Simulation summary

formula	space group	case	method	remark	result	experiment
In₂Au	Fm3̄m	-3% biaxial strain in the (001) plane	PW91	-	density of states within about 0.2 eV of the Fermi energy 0.328 states/eV per atom; average electron speed at the Fermi level 11.76 10⁵ m/s	-
AlPtTi₂	P3m1	on the lattice of Ti2CuAl	r²SCAN	-	density of states within about 0.2 eV of the Fermi energy 0.654 states/eV per atom; ħω_p (directional average) 3.858 eV; free-carrier plasma energy in the ab plane 4.573 eV; free-carrier plasma energy in the c direction 1.679 eV; direction-averaged ρλ 13.68 10⁻¹⁶ Ω m²; resistivity–mean free path product in the basal plane 9.872 10⁻¹⁶ Ω m²	-
rock-salt ScAs	Fm3̄m	-	GGA-PBEsol	-	density of states within about 0.2 eV of the Fermi energy 0.139 states/eV per atom; Hill shear modulus 57.94 GPa; E_VRH 143.9 GPa; elastic modulus C11 214.9 GPa; elastic modulus C12 32.11 GPa; elastic modulus C44 42.35 GPa	-
β-Sn	-	-	GGA-PBE	-	density of states within about 0.2 eV of the Fermi energy 0.468 states/eV per atom; average electron speed at the Fermi level 12.90 10⁵ m/s	-
MoAl	Cmmm	-	GGA-PBE	-	density of states within about 0.2 eV of the Fermi energy 0.579 states/eV per atom; average electron speed at the Fermi level 6.029 10⁵ m/s	-
VN	P6̄2m	-	WC	-	density of states within about 0.2 eV of the Fermi energy 0.278 states/eV per atom	-
HfTiN2	R3m	on the lattice of HfZrN2	rVV10	-	density of states within about 0.2 eV of the Fermi energy 0.480 states/eV per atom; average electron speed at the Fermi level 4.064 10⁵ m/s	-
Ge2SiC	P-4m2	-	DFT-LDA	-	density of states within about 0.2 eV of the Fermi energy 0.059 states/eV per atom	-
Ti₃W	P4/mmm	-	r²SCAN	-	density of states within about 0.2 eV of the Fermi energy 1.670 states/eV per atom; average electron speed at the Fermi level 3.003 10⁵ m/s; ħω_p (directional average) 5.543 eV; free-carrier plasma energy in the ab plane 6.117 eV; free-carrier plasma energy in the c direction 4.163 eV; direction-averaged ρλ 5.850 10⁻¹⁶ Ω m²	-
dyscrasite (Ag₃Sb)	Pmm2	-	GGA-PBE	-	density of states within about 0.2 eV of the Fermi energy 0.275 states/eV per atom; average electron speed at the Fermi level 9.234 10⁵ m/s	-
rock-salt ZrC	Fm3̄m	-1.5% biaxial strain in the (001) plane	r²SCAN	-	density of states within about 0.2 eV of the Fermi energy 0.132 states/eV per atom; ħω_p (directional average) 3.232 eV; free-carrier plasma energy in the ab plane 3.228 eV; free-carrier plasma energy in the c direction 3.240 eV; direction-averaged ρλ 32.20 10⁻¹⁶ Ω m²; resistivity–mean free path product in the basal plane 32.71 10⁻¹⁶ Ω m²	-
anti-NiAs-type NbN	-	+2% biaxial strain in the (0001) plane	GGA-PBEsol	-	density of states within about 0.2 eV of the Fermi energy 0.231 states/eV per atom; average electron speed at the Fermi level 4.882 10⁵ m/s; ħω_p (directional average) 3.699 eV; free-carrier plasma energy in the ab plane 3.438 eV; free-carrier plasma energy in the c direction 4.172 eV; direction-averaged ρλ 18.57 10⁻¹⁶ Ω m²	NbN (Fm-3m): plasma energy = 10.6 eV (film, ellipsometry), plasma energy = 8.89 eV (film, Drude-Lorentz fit to a published dielectric function), plasma energy = 7.17 eV (film, 295 K, Drude-Lorentz fit to published optical spectra)
Hf2TaC3	P-3m1	-	optB86b-vdW	-	density of states within about 0.2 eV of the Fermi energy 0.232 states/eV per atom	-
W₃Si	Pm3̄n	on the lattice of Cr3Si	DFT-LDA	-	density of states within about 0.2 eV of the Fermi energy 0.313 states/eV per atom	-
NiZr₂	I4/mcm	at 6 GPa	r²SCAN	-	density of states within about 0.2 eV of the Fermi energy 0.898 states/eV per atom; ħω_p (directional average) 3.461 eV; free-carrier plasma energy in the ab plane 3.644 eV; free-carrier plasma energy in the c direction 3.062 eV; direction-averaged ρλ 12.87 10⁻¹⁶ Ω m²; resistivity–mean free path product in the basal plane 12.23 10⁻¹⁶ Ω m²	-
MoTiN	I4₁md	on the lattice of TiMoC	r²SCAN	-	density of states within about 0.2 eV of the Fermi energy 0.850 states/eV per atom; ħω_p (directional average) 3.643 eV; free-carrier plasma energy in the ab plane 3.956 eV; free-carrier plasma energy in the c direction 2.917 eV; direction-averaged ρλ 10.53 10⁻¹⁶ Ω m²; resistivity–mean free path product in the basal plane 8.956 10⁻¹⁶ Ω m²	-
hexagonal close-packed Lu	-	+1% biaxial strain in the (0001) plane	GGA-PBE	-	density of states within about 0.2 eV of the Fermi energy 1.716 states/eV per atom; average electron speed at the Fermi level 2.947 10⁵ m/s; strain energy per atom 1.848 meV atom⁻¹; average of the two in-plane principal stresses (tension taken as positive) 1.031 GPa	-
AuLaGe	P6₃mc	+1.6% uniaxial strain along [0001]	r²SCAN	doubtful	density of states within about 0.2 eV of the Fermi energy 0.246 states/eV per atom	-
3R-CaSi₂	-	+2.4% uniaxial strain along [1-100]	GGA-PBEsol	-	density of states within about 0.2 eV of the Fermi energy 0.252 states/eV per atom; average electron speed at the Fermi level 4.202 10⁵ m/s; ħω_p (directional average) 2.546 eV; direction-averaged ρλ 37.57 10⁻¹⁶ Ω m²; strain energy per atom 4.306 meV atom⁻¹; uniaxial stress (tension positive) 2.692 GPa	-
Al₃Pt₂	P3̄m1	at 5 GPa	GGA-PBEsol	-	density of states within about 0.2 eV of the Fermi energy 0.173 states/eV per atom; ħω_p (directional average) 5.512 eV; free-carrier plasma energy in the ab plane 6.012 eV; free-carrier plasma energy in the c direction 4.342 eV; direction-averaged ρλ 16.78 10⁻¹⁶ Ω m²; resistivity–mean free path product in the basal plane 14.09 10⁻¹⁶ Ω m²	-
CdAg	Pm3̄m	-1.2% uniaxial strain along [111]	r²SCAN	-	density of states within about 0.2 eV of the Fermi energy 0.240 states/eV per atom; average electron speed at the Fermi level 16.11 10⁵ m/s; ħω_p (directional average) 9.322 eV; free-carrier plasma energy in the ab plane 9.288 eV; free-carrier plasma energy in the c direction 9.390 eV; direction-averaged ρλ 9.053 10⁻¹⁶ Ω m²	-
ordered Hf₀.₅Ti₀.₅C	I4₁/amd	-	DFT-LDA	-	density of states within about 0.2 eV of the Fermi energy 0.144 states/eV per atom	-
Pt2CuAg	P4/mmm	-	GGA-PBEsol	-	density of states within about 0.2 eV of the Fermi energy 0.864 states/eV per atom; average electron speed at the Fermi level 3.985 10⁵ m/s; Hill shear modulus 53.15 GPa; E_VRH 146.8 GPa; elastic modulus C11 257.6 GPa; elastic modulus C12 203.2 GPa	-
Nb2TaC3	P-3m1	on the lattice of Hf2TaC3	r²SCAN	-	density of states within about 0.2 eV of the Fermi energy 0.336 states/eV per atom; ħω_p (directional average) 6.662 eV; free-carrier plasma energy in the ab plane 6.730 eV; free-carrier plasma energy in the c direction 6.523 eV; direction-averaged ρλ 8.630 10⁻¹⁶ Ω m²; resistivity–mean free path product in the basal plane 8.448 10⁻¹⁶ Ω m²	-
D022 Al₃Hf	I4/mmm	-	vdW-DF-C09	-	density of states within about 0.2 eV of the Fermi energy 0.322 states/eV per atom; average electron speed at the Fermi level 6.420 10⁵ m/s	-
Mo	-	-	PBE+SOC	-	density of states within about 0.2 eV of the Fermi energy 0.621 states/eV per atom; average electron speed at the Fermi level 7.812 10⁵ m/s; ħω_p (directional average) 8.469 eV; direction-averaged ρλ 6.130 10⁻¹⁶ Ω m²	plasma energy = 7.2 eV (295 K, Drude fit); Mo (Im-3m): product of resistivity and mean free path = 6.2 10⁻¹⁶ Ω m² (film, 295 K, by Fuchs' model, Fuchs-Sondheimer fit of resistivity against thickness)
Ti	P6/mmm	-0.5% biaxial strain in the (0001) plane	r²SCAN	-	density of states within about 0.2 eV of the Fermi energy 0.807 states/eV per atom; average electron speed at the Fermi level 2.332 10⁵ m/s; ħω_p (directional average) 2.949 eV; free-carrier plasma energy in the ab plane 2.921 eV; free-carrier plasma energy in the c direction 3.002 eV; direction-averaged ρλ 16.61 10⁻¹⁶ Ω m²	unstrained Ti (P63/mmc): plasma energy = 2.52 eV (Drude fit by eye to infrared optical constants)
hcp Ag	-	-	r²SCAN	-	density of states within about 0.2 eV of the Fermi energy 0.265 states/eV per atom; average electron speed at the Fermi level 14.28 10⁵ m/s; ħω_p (directional average) 9.278 eV; free-carrier plasma energy in the ab plane 9.308 eV; free-carrier plasma energy in the c direction 9.218 eV; direction-averaged ρλ 8.452 10⁻¹⁶ Ω m²	Ag (Fm-3m): plasma energy = 9.01 eV, plasma energy = 9 eV; Ag (phase not stated): plasma energy = 9.01 eV (Drude fit to measurements, epsilon infinity taken as 1)
AlB2-type ScB₂	-	-	r2SCAN+D3(BJ)	-	density of states within about 0.2 eV of the Fermi energy 0.278 states/eV per atom; average electron speed at the Fermi level 6.347 10⁵ m/s; ħω_p (directional average) 5.612 eV; free-carrier plasma energy in the ab plane 5.746 eV; free-carrier plasma energy in the c direction 5.334 eV; direction-averaged ρλ 10.52 10⁻¹⁶ Ω m²	-
NaTl-type AlLi	-	+1% uniaxial strain along [110]	PBE+D3(BJ)	-	density of states within about 0.2 eV of the Fermi energy 0.169 states/eV per atom; average electron speed at the Fermi level 5.472 10⁵ m/s; strain energy per atom 0.353 meV atom⁻¹; uniaxial stress (tension positive) 0.835 GPa	-
Cd2SnSSe2	I4mm	on the lattice of Pb2SnSSe2	LAK	-	density of states within about 0.2 eV of the Fermi energy 0.139 states/eV per atom	-
Al₂GaAsN₄	I4̄2m	-	GGA-PBEsol	-	density of states within about 0.2 eV of the Fermi energy 0.120 states/eV per atom	-